formula & symmetry & system & experiment & functional & remark & vacuum work function [eV] \\
\hline
ScTaC2 & R-3m & (11-20) surface, 7.9 Å film & - & DFT-PBE & - & 3.94 \\
YCI & - & sheet & - & rSCAN & - & 4.49 \\
Hf1 Se4 Ta1 & C2/m & 2D form, 1 layer & - & DFT (LDA) & - & 4.93 \\
Mg1 N2 Ta1 & - & thin (110)-oriented layer, about 9 Å thick ({100} on the underlying cubic axes), with Zn for the outermost Mg & - & WC & doubtful & 3.11 \\
C & R-3m & 2D form, 2 layers & C (P63/mmc): work function 4.8 eV (film, 7 layers, Kelvin probe force microscopy in ultra-high vacuum) & DFT (r2SCAN) & - & 4.32 \\
Ge1 Mo2 Si5 V1 & Cm & (010) face, 9.0 Å film & - & DFT (r2SCAN) & doubtful & 4.20 \\
Si2 Sr1 & P-3m1 & (11-20) face, 5.9 Å film & - & DFT-PBEsol & - & 3.61 \\
WMoS4 & - & V substituting for W in a sheet, 1 in 6 & - & DFT-PBE & - & 5.78 \\